hybrid DFT (HSE06) run on Ge1 Pb1 S2 in R3m finished: computed E_gap = 0.66 eV
DFT (r2SCAN) run on Br3 In1 Mg1 in Pnma finished: volume = 29.4 Å³ per atom [measured: volume 28.69 Å³/atom (diffraction)]
hybrid DFT (HSE06) run on AgAsS2 in R-3 finished: N_v*K* for holes (HSE06) = 4.6, smallest principal hole effective mass (HSE06) = 1.84 m_e, maximum effective mass of holes over all directions with the HSE06 hybrid functional = 1.97 m_e, smallest HSE06-calculated vertical energy distance from the hole band to the next band near the VB edge = 0.01 eV, assured hole complexity factor calculated with the HSE06 hybrid functional = 4.6, assured m*_DOS,h (HSE06) = 5.35 m_e
r2SCAN+rVV10 run on Ag2 Mg1 Si1 Te4 in I-4, (001) surface (remark: may be polar) finished: surface energy = 0.50 J/m2
r2SCAN+rVV10 run on digallium pentatelluride in C2/m finished: volume = 32.0 Å³ per atom
DFT (r2SCAN) run on Ga1 Hg1 Sb1 Te1 in R3m, (10-11) surface finished: surface energy = 0.42 J/m2
learned potential, on a structure that it relaxed and DFT didn't run on Hf2 N3 Y2 in C2/m, (31-1) surface finished: E_ads of CO (MLIP energy and geometry, no DFT relaxation) = -2.85 eV
the study of adsorption in the RPA (on RPBE's orbitals and r2SCAN+rVV10's structures) run on As1 In1 Se1 Zn1 in R3m, (11-20) surface, sites: 1 finished: ΔE_H* (RPA) = 0.72 eV
DFT (r2SCAN) run on Zr6NiGa2 in P-62m finished: incompressibility = 114 GPa
a Pourbaix diagram (r2SCAN, with tabulated energies of ions and oxides) run on pyrochlore dysprosium stannate, pH: 7 finished: thermodynamic driving force for aqueous decomposition at pH 7 and a potential of 1.23 V = 0.02 eV atom⁻¹, dissolved plus gaseous atom fraction on an O- and H-free basis (pH = 7, E = 1.23 V) = 50 %, volume of oxygen-bearing solid decomposition products relative to the original volume at 1.23 V and pH 7 = 0.5
DFT (r2SCAN) run on Au1 B7 Ga24 N32 in P1 finished: density ρ = 5.94 g/cm³, E_compound − E_competing phases = 262 meV per atom, cohesive energy of the solid = 4.72 eV atom⁻¹
DFT (r2SCAN) run on ordered Hf₀.₅Zr₁.₅C in P-3m1 finished: E_form = -0.70 eV atom⁻¹
RPBE run on Cu3 Li2 Si1 in R-3m, (0001) surface, slab: large finished: E_ad of H using RPBE = -0.251 eV
B3LYP run on Ba8 Bi8 In8 O48 Sr7 Zn1 in P1 finished: volume = 15.1 Å³ per atom
DFT (r2SCAN) run on Au1 Er2 in Pnma, (210) surface finished: workfunction = 3.53 eV
DFT (r2SCAN) run on Al4 C4 Zr1 in P-3m1, interstitial Cl finished: E_bind (single Cl interstitial) = -3.73 eV, effective volume of one added chlorine atom = 22.2 Å³, Cl-induced change in net cell magnetic moment (one atom added) = 0.00 Bohr magnetons
r2SCAN+rVV10 run on Cd4 Zr3 in I4/mmm, (001) surface finished: surface energy = 1.16 J/m2
r2SCAN+rVV10 run on Ag1 Cd1 Ga1 Te3 in C222₁, (100) surface finished: surface energy = 0.42 J/m2
DFT (r2SCAN) run on Ag8 Ge4 Hg3 Rh1 S8 Te8 in P1 finished: volume = 26.6 Å³ per atom
DFT (r2SCAN) run on Mg3Ga2O6 in Pmc21 finished: computed E_gap = 3.77 eV
DFT (r2SCAN) run on In1 Si16 Zr15 in Cm finished: incompressibility = 142 GPa
RPBE run on B1 Ta4 Te8 in Pbam, compare: elements finished: V_0 (RPBE) = 29.68 Å³ per atom, RPBE formation energy = -0.407 eV atom⁻¹ [measured: volume 25.30 Å³/atom (diffraction)]
the study of a defect in HSE06 (with r2SCAN+rVV10's lattice and size correction) run on Bi10 Ca2 O17 in P1, Sc dopant on a Ca site finished: donor level below the CBM (HSE06) = 0.62 eV, HSE06 defect acceptor level above the VBM = 2.95 eV, distance of the deepest charge transition level from the closer band edge, calculated with HSE06 = 0.62 eV
r2SCAN+rVV10 run on Ac3 Se2 Sn1 in C2/c finished: density ρ = 7.73 g/cm³, E_compound − E_competing phases = -8 meV per atom, cohesive energy of the solid = 5.18 eV atom⁻¹, total DOS at the Fermi energy = 0.32 per eV per atom
DFT (r2SCAN) run on Ho2Rh3Ga in R-3m finished: v_F (rms) = 4.93 10⁵ m/s, a-axis plasma frequency = 3.26 eV, intraband plasma frequency for b-axis polarisation = 3.26 eV, ω_p,c = 4.90 eV
DFT (r2SCAN) run on Fe1 Hf2 Si2 in C2/m finished: shear modulus = 105 GPa, Young's modulus of elasticity = 256 GPa
DFT (r2SCAN) run on Be1 Pt2 Ta1 in P4/mmm finished: magnetization M = 0.00 μB/atom
r2SCAN+rVV10 run on Ga3 Sb1 Te3 in Cm finished: incompressibility = 36 GPa
r2SCAN+U run on Mg9V10O24 in P-1 finished: largest local moment = 1.56 Bohr magnetons, μ_0M_s = 0.00 T, min(E_non-FM) − E_FM = -24 meV per magnetic atom
DFT (r2SCAN) run on ordered Hf₀.₈Zr₀.₂C in I4/m, isolated Al solute atom finished: solution energy of Al = 1.90 eV, solution energy of Al referenced to its chemical potential at saturation = 2.43 eV, change in crystal volume on incorporating a single aluminum impurity = -4.8 Å³
DFT (r2SCAN) run on Cu2 Li1 in Fd-3m, (111) surface finished: workfunction = 3.40 eV
r2SCAN+rVV10 run on Ca4 Li1 Ni1 in C2/c finished: particle elongation (Gibbs–Wulff construction) = 1.24, degree of flatness of the equilibrium particle shape = 1.072, fraction of the Wulff shape covered by the predominant {hkl} family = 40 %, Wulff-averaged surface energy = 0.51 J/m2, E_f of a 5 nm nanoparticle = 0.156 eV atom⁻¹, sphericity Ψ of the equilibrium particle shape = 0.93